Au2Ti in I4/mmm, #139, ISPIN = 1; r²SCAN; heat of formation -0.46 eV/atom
ordered Ba0.75Sr0.25O2 in Cmmm, #65, element: O; r2SCAN-L; site-averaged isotropic magnetic shielding of ¹⁷O -43 ppm; range of ¹⁷O NMR shieldings across sites 44 ppm
InNi2SbZr2 in P-4m2, #115; LDA; compression modulus 143 GPa
ordered Na0.5Li0.5Ba1.5Ca2.5B3N6 in Cm, #8; r²SCAN; atomic volume 14.7 A^3/atom
C2MgN2Zr3 in R-3m, #166; r²SCAN; atomic volume 12.3 A^3/atom
As2CuF2GaLa4 in P63/mmc, #194; r²SCAN; calculated energy band gap 0.00 eV
OZr3 in P6222, #180, ISPIN = 1; r²SCAN; atomic volume 18.0 A^3/atom; vs experiment: OZr3 (R-3c): volume 17.83 Å³/atom (diffraction)
strontium manganese trioxide in R-3m, #166; r2SCAN+U; heat of formation -2.54 eV/atom
O7TaY3 in Cmcm, #63; r²SCAN; heat of formation -3.71 eV/atom
Bi2Hf31Ti11O88 in P1; r²SCAN; atomic volume 11.0 A^3/atom
kieserite-type MgSeO4·H2O in C2/c; PBEsol; G-modulus 29 GPa; Young's modulus 73 GPa
BaO4SrTi in P4/nmm, #129; r²SCAN; heat of formation -3.31 eV/atom; vs experiment: BaO4SrTi (phase not stated): formation enthalpy -2276.1 kJ/mol
O4VZn2 in Imma, #74; r2SCAN+U; surface oxygen vacancy formation energy 4.60 eV
Al3Be22P47Si24 in P2, #3; LAK; atomic volume 17.2 A^3/atom
CaGaO5Ta in C2/c, #15; HSE06; calculated lowest direct bandgap 5.40 eV; crystallographic density D_x 5.89 g/cm³; signed distance to the hull of all other phases (positive above) -1 meV/atom
BaCaCl2H4Sr in I4mm, #107; HSE06; calculated energy band gap 3.46 eV
carborundum in Pm, #6; r²SCAN; crystallographic density D_x 3.18 g/cm³; crystal binding energy relative to isolated atoms 6.32 eV/atom; vs experiment: SiC (phase not stated): cohesive energy 283 kcal/mol (heat of vaporization); SiC (trigonal): density 3217 kg/m³ (293 K)
ordered In0.0625Ga0.9375As in P3m1, #156; r²SCAN; atomic volume 23.1 A^3/atom
O6OsY2 in P42/mnm, #136; r²SCAN (remark: the magnetic order is undecided); total magnetic moment per atom 0.22 μB/atom
Cu2BeSiTe4 in Pc; r2SCAN+rVV10; crystallographic density D_x 5.65 g/cm³; signed distance to the hull of all other phases (positive above) 13 meV/atom; crystal binding energy relative to isolated atoms 3.54 eV/atom
Co2SiTi in P4/mmm, #123; r²SCAN; formation energy of the most stable exchange antisite pair -1.01 eV
AlCTa2 MAX phase in P63/mmc, #194, (0001) surface plane; r²SCAN (remark: on the Al side of (0001), next to Al); E_FS(H2O dissociation, adjacent fragments, r²SCAN) -1.90 eV
FNOSr3 in Imm2, #44; HSE06; calculated energy band gap 2.46 eV
CoPrSi in P4/nmm, #129; r²SCAN (remark: 4f moments left out); largest atomic magnetic moment 0.86 μ_B; magnetization 0.00 T; magnitude of the spin polarization at the Fermi level 0.00 %; energy by which FM order is favored over the best competing order -9 meV per magnetic atom
Al4F15Pd in C2/c, #15; r²SCAN; compression modulus 51 GPa
AgNb3O8 in C2/c, Ag vacancy; the study of a defect (r2SCAN, against HSE06's band edges, with one trapped carrier's self-interaction removed); defect formation energy at mid-gap under the most favorable growth conditions 0.26 eV
Ag2CTi2 in R-3m, #166; r²SCAN; crystallographic density D_x 7.25 g/cm³; signed distance to the hull of all other phases (positive above) 28 meV/atom; crystal binding energy relative to isolated atoms 4.98 eV/atom; density of states at the Fermi level 0.39 per eV per atom
1T-rhodium ditelluride in P-3m1, #164; r2SCAN+rVV10; atomic volume 24.0 A^3/atom; vs experiment: RhTe2 (Pa-3): volume 22.27 Å³/atom (diffraction)
MgNiO6Si2 in P21/c, #14; r2SCAN+U; largest atomic magnetic moment 1.72 μ_B; magnetization 0.00 T; energy by which FM order is favored over the best competing order -1 meV per magnetic atom
CsP2Si3 in C2/m, #12; r2SCAN+rVV10; crystallographic density D_x 3.24 g/cm³; signed distance to the hull of all other phases (positive above) 21 meV/atom; crystal binding energy relative to isolated atoms 4.06 eV/atom
Ge3Mg3O12V2 in C2/m, #12; r2SCAN+U; compression modulus 176 GPa
CaCu5-type Cu5Y; r²SCAN; G-modulus 49 GPa; Young's modulus 130 GPa